Computed values

When Sr3Zr2RuO9 (P4/mmm) is calculated with r²SCAN+D3(BJ)-ATM, the average DOS within approximately ±0.4 eV of the Fermi level is 0.134 states/eV per atom and the electron spin polarization in an energy window around E_F is -82.06 %.

We ran vdW-DF-cx on the (001) surface of Pd3AuSn (C2/c) (4.6 Å film) and found that its E_vac − E_F is 4.97 eV.

When a (11-20) slab of BaCdOPo (P63mc) (6.7 Å thick layer) is calculated with HSE06, the VBM depth below vacuum is 4.98 eV.

We ran PBEsol on V2Ru3Fe3 (R3m) and found that its average DOS within approximately ±0.4 eV of the Fermi level is 0.836 states/eV per atom, its electron spin polarization in an energy window around E_F is -7.92 % and its largest local spin magnetic moment μ_spin is 2.909 μ_B.

When a neutral vacant Al site in Hf3CrAl3Ge2 (P31m) (27-site supercell, all Δμ = 0 relative to the elemental phases) is calculated with r²SCAN (remark: doubtful), the formation enthalpy is 1.55 eV.

We ran OFR2 on Li3Au8 (C2/m) (remark: doubtful: it includes the strain energy of another functional's geometry) and found that its formation energy is -0.34 eV per atom.

We ran MACE-MPA-0 (machine-learned potential) on Pb2Ta15O32 (R-3) and found that its maximum phonon frequency at Γ (simulation cell) is 864.9 cm^-1.

When a (10-10) film of Hf6Sb2As (about 13 Å thick, orientation given in the ordered crystal's axes, with titanium in place of the outermost hafnium) is calculated with r²SCAN, the net spin moment is 0.30 Bohr magnetons per atom.

We ran PBEsol on CdZn3O4 (I-42m) and found that its volume per atom is 12.7 Å3/atom.

When a neutral vacant Pb site (next to 6 Se) in Pb4SSe2Te (R3m) (32 atoms per supercell) is calculated with HSE06, the calculated widest gap in the density of states around E_F is 0.873 eV and the calculated highest occupied to lowest unoccupied eigenvalue gap is 0.000 eV.

We ran r²SCAN on a (10-10) slab of Ti3Mo3Al2 (R32) (10.2 Å thick layer) and found that its average DOS within approximately ±0.2 eV of the Fermi level is 0.962 states/eV per atom.

We ran HSEsol on a Pb substitutional on Ag in Pd5Ag2 (C2/c) (dopant: Pb, 12.5%) and found that its average DOS within approximately ±0.4 eV of the Fermi level is 0.806 states/eV per atom.

We ran HSE06 on the (101) surface of CaNi4Sn2 (I4/mcm) (8.1 Å film) and found that its average DOS within approximately ±0.2 eV of the Fermi level is 0.386 states/eV per atom.

When a (110) slab of Sr2AuSb (Fm-3m) (13.7 Å thick layer) is calculated with HLE17, the calculated minimum direct energy gap is 0.764 eV.

We ran MACE-MPA-0 (machine-learned potential) on a (110) slab of FeZn (P4/mmm) (8.9 Å thick layer) and found that its surface energy is 1.49 J/m2.

When a (10-11) slab of SrRu2O6 (P-31m) (13.5 Å thick layer) is calculated with HSE06, the E_vac − E_F is 5.14 eV.

When a Ca substitutional on Rb in CsRbOsO4 (I-4) (sublattice concentration 1/4) is calculated with r²SCAN, the ΔE_sub is -1.51 eV.

When Zr5Pb3O (P63/mcm) is calculated with BEEF-vdW, the average DOS within approximately ±0.4 eV of the Fermi level is 0.551 states/eV per atom.

We ran optB88-vdW on a (110) slab of Y2PtIn (P4/mmm) (12.5 Å thick layer) (remark: doubtful: it includes the strain energy of another functional's geometry) and found that its surface energy is 1.16 J/m2.

When Ga5Sb2AsSe3 (Pmm2) is calculated with HSE06, the VRH shear modulus G is 23.73 GPa, the E_VRH is 59.29 GPa, the Ga5As3Se3–Ga5Sb3Se3 mixing energy (Pmm2 endmembers as reference) is 9.432 meV atom⁻¹, the ν (Hill average) is 0.249, the isotropic aggregate V_P is 3.758 km s⁻¹ and the polycrystalline shear wave velocity is 2.172 km s⁻¹.

We ran PBEsol on orthorhombic TlO4Cl (Pnma) and found that its volume per atom is 16.7 Å3/atom. Experimentally, TlO4Cl (Pnma) has a volume of 17.02 Å³/atom (diffraction).

When Cs4KAu5 (P4/mmm) is calculated with HSE06, the m_e* is 0.27 m0.

We ran r²SCAN on a neutral vacant N site (site 2 of 4) in Ti4Nb3N7 (C2/m) (42 atoms per supercell) and found that its average DOS within approximately ±0.4 eV of the Fermi level is 0.391 states/eV per atom.

We ran PBEsol on a (11-20) slab of Ag5Al3 (R3m) (7.3 Å thick layer) and found that its surface energy is 1.14 J/m2.

When a (001) slab of Hf6CuZn5 (Immm) (20.7 Å thick layer) is calculated with HSE03 (remark: doubtful: it includes the strain energy of another functional's geometry), the surface energy is 1.86 J/m2.

We ran HISS on the (010) surface of HfTi2VO8 (Immm) (9.8 Å film) (remark: doubtful: it includes the strain energy of another functional's geometry) and found that its surface energy is 0.86 J/m2.

When neutral interstitial S in ZrSn4S7Se3 (P3m1) (45-site supercell, all Δμ = 0 relative to the elemental phases) is calculated with HSE06+D3(BJ) (remark: doubtful: it includes the strain energy of another functional's geometry), the formation enthalpy is 0.65 eV.

We ran PBEsol on Nb substituting for Hf in HfZrSn (P31m) (1 in 9) and found that its average DOS within approximately ±0.4 eV of the Fermi level is 0.570 states/eV per atom.

When CoCr2Te4 (C2/m) is calculated with HSE06, the average DOS within approximately ±0.2 eV of the Fermi level is 0.232 states/eV per atom, the electron spin polarization in an energy window around E_F is 27.98 % and the largest local spin magnetic moment μ_spin is 3.466 μ_B.

When ZnScAlSnN4 (Pm) is calculated with PBEsol, the volume per atom is 12.8 Å3/atom.

When a neutral vacant Sr site (9-fold site) in Sr2Ir2InSi (P4mm) (24-site supercell, all Δμ = 0 relative to the elemental phases) is calculated with r²SCAN, the formation enthalpy is 1.55 eV.

We ran HSE06 on a (11-20) slab of Ti2TaNbC3 (R3m) (4.6 Å thick layer) and found that its calculated E_g is 0.00 eV.